Calculated properties

## ZrTi3Co2Pb2 (Pm)
DFT (r2SCAN) results
DOS near EF (about ±0.2 eV): 0.744 states/eV per atom

## Al5P2As2Sb (C2)
GFN1-xTB (tight binding) results
B0: 70 GPa

## cubic Pd3Ga7 (Im-3m)
MS2 results
remark: doubtful: it includes the strain energy of another functional's geometry
formation energy: -0.5 eV atom⁻¹

## WZ InP, +2.25% shear strain between [0001] and [1-100]
SevenNet-l3i5 (machine-learned potential) results
E(ε) − E(0): 1.329 meV per atom
σ_shear: 0.715 GPa

## Y2Si2O7 (P21/m), -1% biaxial strain in the (001) plane
DFT (PBEsol) results
E(ε) − E(0): 2.051 meV per atom
average of the two in-plane principal stresses (tension taken as positive): -2.358 GPa

## monoclinic Ag2SiSe3 (Cc), at 1.5 GPa
hybrid DFT (HSE06) results
calculated direct band gap: 2.267 eV

## tetragonal HfCuSi2 (P4/nmm)
MS0 results
DOS near EF (about ±0.2 eV): 0.372 states/eV per atom

## trigonal ordered In0.5Al0.5BN2 (P3m1)
WC results
calculated direct band gap: 0.853 eV

## monoclinic Pb3Zn4Te7 (Cm)
PET-OMAD-S (machine-learned potential) results
volume per atom: 34 Å^3/atom

## Ba3MoN3 (Cmcm)
DFT (r2SCAN) results
DOS near EF (about ±0.4 eV): 0.375 states/eV per atom

## tetragonal BaCu2O2 (I4_1/amd), +2% biaxial strain in the (001) plane
CHGNet 0.3.0 (machine-learned potential) results
volume per atom: 17 Å^3/atom
lab value: unstrained BaCu2O2 (I41/amd): volume 16.48 Å³/atom (diffraction)

## Sn4S3Se (Amm2)
rev-vdW-DF2 results
volume per atom: 25 Å^3/atom

## beta-SbO2
MACE-MPA-0 (machine-learned potential) results
volume per atom: 14 Å^3/atom
lab value: volume 12.66 Å³/atom (diffraction)

## Zr4Ti2TaBi (Amm2)
HSE12s results
DOS near EF (about ±0.2 eV): 0.838 states/eV per atom

## Li2HPS4 (P1), -3% uniaxial strain along [100], other dimensions held
r2SCANh results
calculated electronic band gap: 3.6 eV

## tetragonal YMnRuGe2 (I-4m2)
DFT (r2SCAN) results
total magnetic moment per atom: 0.6 μB/atom

## monoclinic ZnN6 (C2), -1% biaxial strain in the (001) plane
hybrid DFT (HSE06) results
volume per atom: 15 Å^3/atom

## Cd2SSe (I41/amd)
PET-OMat-S (machine-learned potential) results
formation energy: -0.5 eV atom⁻¹

## TiSi2-type TiGe2, -0.5% biaxial strain in the (010) plane
PBEsol+DMFT results
largest long-lived d-shell local moment in the paramagnetic state: 0.103 μB
largest instantaneous d-shell moment m_inst: 1.637 μB
quasi-particle mass in units of the bare band mass: 1.113

## rhombohedral Ag2HfTeO6 (R3)
DFT (r2SCAN) results
strong optical absorption onset E_onset at 10 μm⁻¹: 3.169 eV
reflectance R at λ = 589 nm: 14.51 %
RI at 589 nm: 2.225
k at 589 nm: 0.099
RI at 193 nm: 2.122
k at 193 nm: 0.760

## tetragonal Pb4SnS4Te (I4mm), +1% uniaxial strain along [100]
HSEsol results
calculated direct band gap: 0.854 eV

## monoclinic C6N6O3 (P2_1), at 2 GPa
PET-OMat-S+D3(BJ) (machine-learned potential) results
volume per atom: 12 Å^3/atom

## V6Ni3Pt (Amm2), at 12 GPa
DFT (r2SCAN) results
DOS near EF (about ±0.2 eV): 0.878 states/eV per atom

## FeCo4Pt (F-43m)
DFT (PBEsol) results
B0: 229 GPa